Simulation summary

With vdW-DF, we obtain for fluorite CdF2 in Fm-3m a volume per atom of 14 Å³ per atom. When it is measured, the volume is 13.03 Å³/atom (diffraction).